WSe2 (P-6m2) / LDA (remark: doubtful) / m_h* (harmonic average over directions) 0.613 mₑ; vs experiment: WSe2 (monolayer, P63/mmc): hole mass = 0.45 m_e (monolayer, temperature dependence of Shubnikov-de Haas oscillation amplitude)
rhombohedral NbS2H (No. 160) / r2SCAN+D3(BJ) / m_h* (harmonic average over directions) 0.909 mₑ
monoclinic Hg2Zn3MgTe6 (No. 5) / PBEsol / m_h* (harmonic average over directions) 0.145 mₑ
hexagonal lithium disulfide (No. 194), (0001) biaxial strain, ε_∥ = +4.5%, ε_⊥ = 0 / r2SCAN / m_h* (harmonic average over directions) 0.927 mₑ / E(ε) − E(0) 20.26 meV atom⁻¹ / average in-plane normal stress (+ tensile, − compressive) 4.072 GPa